| crystal | symmetry | system | functional | remark | result | measured |
|---|---|---|---|---|---|---|
| hcp La | P63/mmc | - | PET-OMat-S (machine-learned potential) | - | volume per atom 38 Å^3/atom | La (Fm-3m): volume 37.03 Å³/atom (diffraction) |
| rock-salt ZnO | Fm-3m | Cr dopant on a Zn site (CrZn), 1 in 16 | GGA-PBE | doubtful: the moment doesn't fit the electron count, so bands are partly filled on this k-mesh | net magnetic moment of the simulation cell (spin only) 3.037 μ_B; maximum site-projected spin moment 2.857 μ_B | - |
| fcc Al(111) slab | - | 13.8 Å film | WC | - | density of states N(E) averaged over approximately E_F ± 0.2 eV 0.436 states/eV per atom | - |
| TiGeSi(010) slab | Fdd2 | 6.5 Å film | GGA-PBEsol | - | E_vac − E_F 4.0 eV | - |